Computed values

When MgZn3Se4 (P3m1) is calculated with GW (G₀W₀@r2SCAN), the theoretical bandgap is 2.86 eV.
We ran hybrid DFT (HSE06) on orthorhombic HfZr2Rh6Ga3 (Immm, no. 71) (at 5 GPa) and found that its theoretical bandgap is 0.00 eV.
When SrSiF6 (Fm-3m) is calculated with DFT (LDA), the theoretical bandgap is 7.11 eV.
We ran mTASK on rhombohedral NaGdSe2 (R-3m, no. 166) (-2.4% biaxial strain in the (0001) plane, other dimensions held) and found that its theoretical bandgap is 2.52 eV.
We ran hybrid DFT (HSE06) on monoclinic K2AcLaSe4 (P2/m, no. 10) and found that its theoretical bandgap is 3.15 eV.
When cubic YAlF6 (Fm-3m, no. 225) (+3% biaxial strain in the (001) plane, other dimensions held) is calculated with HISS, the theoretical bandgap is 10.36 eV.
When orthorhombic Ba2WO5 (Pnma, no. 62) (+1% uniaxial strain along [001]) is calculated with DSH, the theoretical bandgap is 5.51 eV. In the lab, unstrained Ba2WO5 (Pnma) shows a band gap of 3.9 eV (powder, UV-vis diffuse reflectance).
We ran hybrid DFT (HSE06) on Mg2BeHgZn2S6 (C2) and found that its theoretical bandgap is 3.11 eV.
We ran WC on cubic ScAgCd2 (Fm-3m, no. 225) (+1.6% biaxial strain in the (111) plane) and found that its theoretical bandgap is 0.00 eV.
When monoclinic FeCo2Pt6Ni3 (C2/m, no. 12) is calculated with DFT (r2SCAN), the theoretical bandgap is 0.00 eV.
When tetragonal ZnCo2In (P4/mmm, no. 123) is calculated with hybrid DFT (HSE06), the theoretical bandgap is 0.00 eV.
When Na2AsPS4 (P1) (+1% uniaxial strain along [001]) is calculated with hybrid DFT (HSE06), the theoretical bandgap is 2.38 eV.
We ran DFT (PBEsol) on rhombohedral Y3AlSb4 (R3m, no. 160) and found that its theoretical bandgap is 1.00 eV.
We ran HSE06+D3(BJ) on tungstenite (tungsten disulphide) (P63/mmc, no. 194) and found that its theoretical bandgap is 1.56 eV. Experiment gives it a band gap of 1.35 eV (2H, bulk).
When trigonal CsLiGeF6 (P312, no. 149) (+1.5% biaxial strain in the (0001) plane) is calculated with optB88-vdW, the theoretical bandgap is 5.56 eV.
We ran M08-SO on ScIn3Se6 (R3) and found that its theoretical bandgap is 2.93 eV.